{"formula": "CrTi2O6", "sg": "C2/m", "xc": "r2SCAN+U", "average volume per atom [Å^3/atom]": 10.1}
{"formula": "Sr2Mn2O5", "sg": "Ima2", "xc": "r2SCAN+U", "average volume per atom [Å^3/atom]": 13.3, "expt.": "Sr2Mn2O5 (Pbam): volume = 12.58 Å³/atom (diffraction)"}